DFT results

| Compound | Space group | System | Theory | Remark | Result | experiment |
|---|---|---|---|---|---|---|
| Ba₂FeAuN | P4/mmm | - | SevenNet-0 (machine-learned potential) | - | Hill shear modulus 13.36 GPa; E_VRH 35.21 GPa; elastic constant C11 51.45 GPa; elastic constant C12 21.80 GPa; elastic constant C13 11.16 GPa; elastic constant C33 107.2 GPa | - |
| InGa3P2As2 | P3m1 | at 2 GPa | r2SCAN | - | lowest optical-branch frequency at the BZ center (negative for an imaginary mode) 47.35 cm-1 | - |
| Pb4CdSe5 | I4/m | - | PET-MAD-S 1.6 (machine-learned potential) | - | formation energy -0.67 eV/atom | - |
| Ta₂AuAl | I4/mmm | - | EAM (force field) | doubtful: it relaxed to a cell whose proportions differ from the given one's by over 8% | elastic constant C11 150.8 GPa; elastic constant C12 218.9 GPa; elastic constant C13 100.3 GPa; elastic constant C33 179.5 GPa; elastic constant C44 30.25 GPa | - |
| NbMoN₂ | Pnnm | - | PBEsol | - | ρ(300 K) 26.1 μΩ cm | - |
| Rb₄AuCl₃ | Pm-3m | - | HSE06 | - | computed E_gap 4.07 eV | - |
| SiC | P3m1 | +1.5% uniaxial strain along [11-20] | PET-OMAD-S (machine-learned potential) | - | average volume per atom 10.5 Å^3/atom | unstrained SiC (R3m): volume 10.33 Å³/atom (diffraction) |
| Cd₂ZnSeTe₂ | I-4m2 | +1.2% [001]/[100] shear strain | r2SCAN | without LO-TO splitting | highest Γ-point phonon frequency 185 cm-1 | - |